DFT results

crystal; space group; system; theory; remark; result; measured
Y3Cu2Ag; P4/mmm; -; PET-MAD-S 1.6 (machine-learned potential); -; mean atomic volume 22 Å³ per atom; -
Nb3TiC2Sn2; P3m1; point defect Ti(Nb)^0 (site 3 of 3), 32-atom cell, chemical potentials of the pure elements; r2SCAN+SOC; doubtful: it includes the strain energy of another functional's geometry; ΔEf -0.6 eV; -
(001) LaPd4Sn2 surface; P4_2/mnm; 10.6 Å thin film; DFT-HSE06; -; electron work function 4.1 eV; -
MnAu3Cu4; Pmma; point defect Zn(Mn), 1 in every 4 substituted; DFT-PBEsol; -; substitutional energy -0.7 eV; -
HfAg; -; (001) thin film, approx. thickness 13 Å, Ta instead of the outermost Hf; DFT-HSE06; -; electron work function 4.8 eV; -
Sr5SnSe6; C2/m; (010) surface, 19.6 Å film; DFT-PBEsol; -; E_surf 0.7 J/m²; -
Hf3Zn3N; Fd-3m; point defect Pb(Hf), 1 in every 12 substituted; vdW-DF; doubtful: it includes the strain energy of another functional's geometry; substitutional energy 3.4 eV; -
CaScZn4; F-43m; -; r2SCAN-L; -; DOS within ~0.4 eV of EF 0.536 states/eV per atom; -
TiAl2; I41/amd; V substituting for Ti, 1 in 8; DFT-HSE06; doubtful: it includes the strain energy of another functional's geometry; substitutional energy 0.8 eV; -
In2SeS; P63mc; sheet, 4 layers; r2SCAN+D3(BJ); -; electron affinity χ 4.5 eV; -
HfPdNiAl; P63mc; neutral Ni vacancy, 32-atom cell; HSE12s; -; DOS within ~0.4 eV of EF 0.446 states/eV per atom; -
ordered In0.625Ga0.375Se; Pm; point defect I(Se) (site 8 of 8), 1 in every 16 substituted; PET-OMAD-S+D3(BJ) (machine-learned potential); -; substitutional energy 0.4 eV; -
Y2ZrN3; P-3m1; (10-10) surface, 11.6 Å film; r2SCAN+SOC; -; electron work function 3.4 eV; -
ZrSnS4; -; point defect V(Zr)^0 in a sheet, supercell of 36 atoms; DFT (LDA); doubtful; ionization potential (IP) 6.5 eV; -
Be2Zn3Se5; R3m; point defect V(Se)^0 (site 3 of 5), 40-atom cell, chemical potentials of the pure elements; optB88-vdW; doubtful: it includes the strain energy of another functional's geometry; ΔEf 3.1 eV; -
ilmenite-type ZnSnO3; R-3; point defect Co(Zn), doped with 25% cobalt; DFT-HSE06; -; "calculated max. energy gap near EF 2.544 eV; calculated HOMO-LUMO gap 2.544 eV; cell spin magnetic moment 3 μ_B; largest atomic spin magnetic moment 2.695 μ_B"; undoped ZnSnO3 (R-3): optical gap 3.7 eV (at an unstated temperature, by optical absorption)
ScNi2P2; I4/mmm; -; DFT-PBEsol; without LO-TO splitting; top zone-centre optical mode 498 cm^-1; -
Ca2MgS3; Immm; -; DFT-HSE06; -; "lattice parameter a 3.896 angstrom; unit-cell edge length b 5.595 angstrom; c-axis length 11.72 angstrom; theoretical density 2.608 g/cc; mean NN distance 2.710 angstrom; S–neighbour distance averaged over the 6 closest atoms 2.773 angstrom"; -
Ca2ZrSnS6; P21/c; -; DFT-PBEsol; -; lowest ω_opt(Γ) (< 0 if imaginary) 37.21 cm^-1; -
(100) CaCuAl surface; Pnma; 14.0 Å thin film; DFT-PBEsol; -; electron work function 3.9 eV; -
(10-10) La3Pd2CuAl3 surface; P-62m; 18.8 Å thin film; BLYP; -; DOS within ~0.2 eV of EF 0.685 states/eV per atom; -
Nb3WSi2C6; P3m1; Ta substituting for Nb (site 1 of 3), 1 in 9; TPSS; -; DOS within ~0.4 eV of EF 0.432 states/eV per atom; -
A15 Mo3Ge; Pm-3n; -; HSEsol; -; DOS within ~0.4 eV of EF 0.393 states/eV per atom; -
MnFePd2PtNi3; Pmmm; -; DFT-r2SCAN; -; calculated band gap 0.0 eV; -
ZrFe5Ga7; C2; -; DFT-r2SCAN; -; "DOS within ~0.4 eV of EF 0.445 states/eV per atom; spin polarization near the Fermi level -21.05 %; largest atomic spin magnetic moment 2.719 μ_B"; -
InGa5AlSb7; Cm; neutral Ga vacancy (site 5 of 5), 28-atom cell; DFT-r2SCAN; -; "calculated max. energy gap near EF 0.223 eV; calculated HOMO-LUMO gap 0.000 eV"; -
silver tetracyanoborate; P-43m, #215; Zn substituting for B, on 1 of 4 sublattice sites; DFT-PBEsol; -; substitutional energy 3.3 eV; -
(100) NaAsS2 surface; C2/c; 13.2 Å thin film; DFT-HSE06; -; calculated band gap 2.3 eV; bulk NaAsS2 (P21/c): band gap 2.23 eV
stibnite Sb2S3; Pnma; sheet, 1 layer; r2SCAN+D3(BJ); -; electron effective mass m* 0.22 mₑ; -
Ca2SiTe3Se; Amm2; -; DFT-PBEsol; -; calculated band gap 0.0 eV; -
HfPt2S6; R-3; sheet, 2 layers; vdW-DF3-opt1; -; electron effective mass m* 0.87 mₑ; -
(101) Ti3RhPt2 surface; P4/mmm; 10.9 Å thin film; DFT-PBEsol; -; E_surf 2.5 J/m²; -